Within phonons alone in r2SCAN, at 300 K, TcScGe [P-62m] (spin-orbit: if heavy) is found to have a resistivity due to electron-phonon scattering at 300 K of 146.81 μΩ cm and a r2SCAN electron mean free path at 300 K, including any spin-orbit correction of 2.3 nm.

Within r2SCAN+rVV10, ZnCdTeSe [R3m] is found to have a formation energy per atom of -0.64 eV/atom.

Hf3Si2 [P4/mbm] was studied in r2SCAN, where its average volume per atom equals 17.9 A^3/atom.

YScO4 [Cm] was studied in r2SCAN, where its formation energy per atom equals -3.16 eV/atom.

Within derived from AMSET without the carriers' screening of phonons (r2SCAN's bands fitted to HSE06's, with spin-orbit coupling), and from the phonons' Boltzmann equation (r2SCAN+rVV10), chalcopyrite silver gallium telluride (temperature: 300, bands: hse06, carriers: electrons, doping: 19) is found to have a ZT at optimal n-type doping (T = 300 K, calculated κ_L) of 0.102.

Within r2SCAN, the InTiFe2(1 0 0) surface [Fm-3m] is found to have a surface formation energy of 1.41 J/m2.

Within r2SCAN, of the electrons alone, at long wavelengths, SrThN2 [R-3m] is found to have an optical refractive index of 2.627 and a n_max − n_min of 0.236.

Within r2SCAN, Cd8Se7S [F-43m] (temperature: 300, carriers: electrons, doping: 19) is found to have a ratio of the maximum n-type power factor along the best axis to the worst-axis power factor at the same carrier concentration (AMSET, 300 K) of 1.0, a peak n-type ZT at 300 K with an assumed lattice thermal conductivity of 0.13, a CBM deformation potential E_def of 3.9 eV, an optical dielectric constant (AMSET input) of 6.4, a zero-frequency dielectric constant ε(0) given to AMSET of 10.0 and an effective polar optical phonon energy of 26 meV.

C15 Cr2Hf was studied in r2SCAN, where its formation energy per atom equals 0.09 eV/atom.

Within r2SCAN, Zn2Na2Si2O7 [Ama2] is found to have a calculated density of 3.59 g/cc, a formation energy ΔE_cp relative to the most competing phases of -5 meV per atom and a cohesive energy per atom of 5.05 eV/atom.

Within r2SCAN, BaGe3 [P63/mmc] is found to have a net magnetization of 0.00 μ_B/atom.

Within r2SCAN, Co4TmB [P6/mmm] is found to have a bulk modulus B_0 of 174 GPa.

Within r2SCAN+rVV10, Ge4Te3Se [P2/c] is found to have a formation energy per atom of -0.05 eV/atom.

Zr3HfN4 [P-3m1] (spin-orbit: if heavy) was studied in the Boltzmann equation for a metal (r2SCAN, scaled by Ziman's formula, with PBEsol's spin-orbit correction), where its phonon-limited resistivity at 77 K from the Ziman formula (r2SCAN, including any spin-orbit correction) equals 2.41 μΩ cm.

Experiment gives CuAlTe2 (I-42d) a thermal conductivity of 0.032 W/(cm K) (chalcopyrite). chalcopyrite copper aluminum ditelluride (temperature: 300) was studied in Boltzmann equation in PET-MAD, on a structure that the potential relaxed and DFT didn't, where its κ_C/(κ_P + κ_C) at 300 K (phonon BTE, ML potential) equals 1.09 %, its four-phonon scattering fraction for heat-carrying phonons at 300 K (BTE, MLIP) equals 17.1 %, its MFP below which phonons contribute 50% of κ_lat at 300 K (ML potential, BTE) equals 196.7 nm, its 300 K lattice thermal conductivity (LTC) along a from the Peierls–Boltzmann equation using a machine-learned potential equals 10.73 W/m-K, its MLIP-BTE κ_l ∥ b at 300 K equals 10.73 W/m-K and its MLIP-based BTE lattice thermal conductivity along c at 300 K equals 10.16 W/m-K.

Within r2SCAN, PdSr2Si3 [P6/mmm] is found to have a formation energy per atom of -0.71 eV/atom.

Experimentally, BiAsO4 (P21/c) has a density of 7.14 g/cm³ (monoclinic, 298 K). Within r2SCAN+rVV10, rooseveltite (bismuth arsenate) is found to have a calculated density of 7.26 g/cc, a formation energy ΔE_cp relative to the most competing phases of 9 meV per atom and a cohesive energy per atom of 4.33 eV/atom.

MgY2BaO5 [Immm] was studied in HSE06, where its net magnetization equals 0.00 μ_B/atom.

Within r2SCAN, Cu2HgGeTeS3 [Cm] (temperature: 300) is found to have a lattice thermal conductivity along [001] at 300 K obtained by solving the BTE with r2SCAN force constants of 1.11 W/m-K.

Within r2SCAN, with independent particles, B2 LiMg [Pm-3m] is found to have a film extinction coefficient at 365 nm of 2.85 and a 365 nm refractive index (RI) of the film of 0.65.

Within r2SCAN, RaVSe3 [Cmc21] is found to have a maximum magnetic moment on an individual atom of 1.05 Bohr magnetons, a saturation magnetization of 0.09 T and an energy advantage of parallel spin alignment over the best alternative arrangement of 1 meV per magnetic atom.

Experimentally, Fe2Zr (cubic Laves, Fd-3m) has a saturation moment per atom of 1.04 μB (polycrystal, 4.2 K, saturation magnetization). Within r2SCAN, C36 Fe2Zr is found to have a net magnetization of 1.21 μ_B/atom.

Within r2SCAN, CBTSe [Ama2] is found to have an a-axis lattice thermal conductivity at 300 K (r2SCAN, phonon BTE) of 1.18 W/m-K, a lattice thermal conductivity along the b axis at 300 K (BTE, r2SCAN) of 0.96 W/m-K, a lattice thermal conductivity along [001] at 300 K obtained by solving the BTE with r2SCAN force constants of 1.36 W/m-K, a phonon mean free path at 50% cumulative lattice thermal conductivity at 300 K (BTE, r2SCAN) of 33.4 nm, a directionally averaged lattice thermal conductivity κ_l at 300 K for a monoisotopic composition (Peierls–Boltzmann equation, r2SCAN) of 1.17 W/m-K and a fractional four-phonon contribution to the inverse lifetime of heat-carrying phonons at 300 K from Boltzmann transport theory at the r2SCAN level of 7.3 %.

Within r2SCAN, Sn2LaCa [Amm2] is found to have a shear modulus of elasticity of 29 GPa and a modulus of elasticity in tension of 74 GPa.

Within rev-vdW-DF2, Sn2Te3 [R-3m] is found to have a net magnetization of 0.00 μ_B/atom.

Experiment gives Cu2ZnSnS4 (I-4) a formation enthalpy of -468 kJ/mol (at 298 K, by reaction calorimetry from simple sulphides). Within r2SCAN, Cu2ZnSnS4 [Pmn21] is found to have a formation energy per atom of -0.57 eV/atom.

Within r2SCAN, GaNdSrO4 [I4mm] (remark: 4f moments left out) is found to have a net magnetization of 0.00 μ_B/atom.

Within r2SCAN, Zr3C2S [P63/mmc] is found to have a net magnetization of 0.00 μ_B/atom.

Cd2Mg4Ca [P42/mnm] was studied in linear response in r2SCAN, where its λ equals 0.44.

the AlTi2C MAX phase(10-10) surface was studied in r2SCAN, where its surface formation energy equals 2.08 J/m2.

Within r2SCAN, Ni9Mg2La [R-3m] is found to have a net magnetization of 0.27 μ_B/atom.

ZrGeTe3 [Pnma] was studied in r2SCAN, where its r2SCAN electronic dielectric constant equals 13.93.